With GGA-PBE, we obtain for NaMgAs (P4/nmm) (+1.5% uniaxial strain along [001]) a theoretical minimum direct band gap of 0.898 eV.
With LDA, we obtain for InBAl₂P₄ (Pm) (using the InBAl₂As₄ cell parameters) a theoretical minimum direct band gap of 0.849 eV.
With HSE, we obtain for Hf₂ZrTiO₈ (Cmm2) (-1% [100] uniaxial strain) a theoretical minimum direct band gap of 4.163 eV.
Calculations on AlB₃As₄ (P-6m2) with r2SCAN+rVV10 yield a theoretical minimum direct band gap of 0.652 eV.
With PBE0, we obtain for Sc4In3GaN8 (Pm) a theoretical minimum direct band gap of 3.039 eV.
With GW (G0W0 from LDA), we obtain for marcasite-type OsP₂ (Pnnm) a theoretical minimum direct band gap of 0.706 eV.
With GGA-PBE, we obtain for Hf2ZrSiO8 (I-4m2) a theoretical minimum direct band gap of 4.084 eV.
With HSE06@PBE, we obtain for Ga4Al2P3As3 (P3m1) (-1% uniaxial strain along [11-20]) a theoretical minimum direct band gap of 1.593 eV.
With rSCAN, we obtain for LuNbO₄ (P-4m2) a theoretical minimum direct band gap of 2.356 eV.
Calculations on Ge4S2SeTe (Pm) (+2% biaxial strain in the (001) plane) with GLLB-SC yield a theoretical minimum direct band gap of 1.326 eV.
With rSCAN, we obtain for PCl₃ (R-3) (at 1 GPa) a theoretical minimum direct band gap of 4.149 eV.
With GW (G0W0 from PBEsol), we obtain for monoclinic HfO₂ (P2₁/c) a theoretical minimum direct band gap of 5.731 eV. In the lab, it shows a smallest direct gap of 5.61 eV (monoclinic, powder, 300 K, diffuse reflectance).